Calculated properties

RuNF2 in C2221
functional: r2SCAN
magnetic moment: 0.00 μ_B/atom

orthorhombic bismuth chromite
functional: r2SCAN
cell volume per atom: 11.6 Å3/atom
lab value: BiCrO3 (C2/c): volume 11.79 Å³/atom (130 K, diffraction)

Rb2KCdF5 in P4/mmm
functional: PBE0
calculated energy band gap: 6.58 eV

PdPt3S4 in P42/m
functional: r2SCAN
magnetic moment: 0.00 μ_B/atom